With r2SCAN+rVV10, we obtain for the cesium carbide Cs3C14 [R-3] an atomic volume of 13.1 A^3/atom.
With r2SCAN+rVV10, we obtain for Zn6KS6Cl [Pmn21] an atomic volume of 21.2 A^3/atom.
Calculations on Ga8In9Cu18GdO36 [P3m1] with r2SCAN yield an atomic volume of 12.5 A^3/atom.
Calculations on the iron tin selenide Fe2SnSe5 [P-1] (nonmagnetic calculation) with r2SCAN+rVV10 yield an atomic volume of 19.0 A^3/atom.
With PBEsol, we obtain for SrCaY8Th2C15 [P2/m] an atomic volume of 16.3 A^3/atom.
With r2SCAN+rVV10, we obtain for the scandium tin nitride Sc9Sn2N8 [P-3m1] an atomic volume of 13.2 A^3/atom.
With r2SCAN, we obtain for Ta3C2As2 [R-3m] an atomic volume of 14.3 A^3/atom.
With r2SCAN+rVV10, we obtain for Sr3HfO5 [P4/mbm] an atomic volume of 15.7 A^3/atom.
With r2SCAN+rVV10, we obtain for PtGe5As2 [P-1] an atomic volume of 20.1 A^3/atom.
Calculations on the titanium tantalum sulfide TiTaS4 [C2/c] with rev-vdW-DF2 yield an atomic volume of 20.0 A^3/atom.
Calculations on the Mn-Ta-Ga compound Mn2TaGa [Fm-3m] with r2SCAN yield an atomic volume of 14.6 A^3/atom.
Calculations on the nickel iridium aluminum boride Ni13Ir8Al2B6 [Fm-3m] with r2SCAN yield an atomic volume of 11.0 A^3/atom.
Calculations on the chromium tantalum oxide Cr2Ta2O11 [R-3m] with r2SCAN+rVV10 yield an atomic volume of 14.0 A^3/atom.
Calculations on Cr3Si-type Ta3Si with r2SCAN yield an atomic volume of 16.6 A^3/atom.
Calculations on the vanadium technetium cobalt silicide V2Tc2CoSi [P-3m1] with r2SCAN yield an atomic volume of 12.7 A^3/atom.
With r2SCAN+rVV10, we obtain for the bismuth iridium sulfide BiIrS3 [Pnma] an atomic volume of 20.0 A^3/atom.
Calculations on AlNdO3 perovskite [R-3c] with r2SCAN yield an atomic volume of 10.6 A^3/atom. In experiments on it, the volume is 10.69 Å³/atom (diffraction).
With r2SCAN, we obtain for the Ni-Pt compound NiPt [P-3m1] an atomic volume of 13.4 A^3/atom.
With HSE06, we obtain for SrCaMg4N4 [P-3m1] an atomic volume of 13.6 A^3/atom.
Calculations on GaAsO4 [I-4] with r2SCAN yield an atomic volume of 16.2 A^3/atom. Measurements on GaAsO4 (P3121) find a volume of 13.61 Å³/atom (173 K, diffraction).
Calculations on the beryllium tungsten nitride BeWN2 [P63mc] with r2SCAN yield an atomic volume of 8.9 A^3/atom.
With r2SCAN+rVV10, we obtain for the lead phosphide PbP3 [R-3m] an atomic volume of 23.1 A^3/atom.
Calculations on the calcium titanium nitride CaTiN2 [Pmc21] with PBEsol yield an atomic volume of 14.3 A^3/atom. Experiment gives CaTiN2 (Pmmn) a volume of 13.41 Å³/atom (293 K, diffraction).
Calculations on Ca3Hf5C5O3 [P4/mmm] with PBEsol yield an atomic volume of 12.7 A^3/atom.
With r2SCAN, we obtain for MoB2 [R-3m] an atomic volume of 9.5 A^3/atom. Experimentally, MoB2 (P6/mmm) has a volume of 8.27 Å³/atom (diffraction).
Calculations on the K-Ir-In-Sn compound K2Ir5In2Sn8 [P-3m1] with r2SCAN+rVV10 yield an atomic volume of 26.0 A^3/atom.
With r2SCANh, we obtain for inverse spinel Ga2NiO4 [P4122] an atomic volume of 10.0 A^3/atom.
Calculations on HfPSe [P4/nmm] with r2SCAN yield an atomic volume of 20.1 A^3/atom.
With r2SCAN, we obtain for AgSrAsS3 [P213] an atomic volume of 28.6 A^3/atom.
With r2SCAN, we obtain for BaIrO3 [Pnma] an atomic volume of 14.9 A^3/atom. Experiment gives BaIrO3 (Pm-3m) a volume of 13.79 Å³/atom (diffraction).
With r2SCAN+rVV10, we obtain for the lanthanum silver tin sulfide La3AgSnS7 [P63] an atomic volume of 23.6 A^3/atom.
With r2SCAN, we obtain for CsC6O3NH4 [P21/c] an atomic volume of 12.8 A^3/atom. Measurements on CsC6O3NH4 (P21/c) find a volume of 12.73 Å³/atom (296 K, diffraction).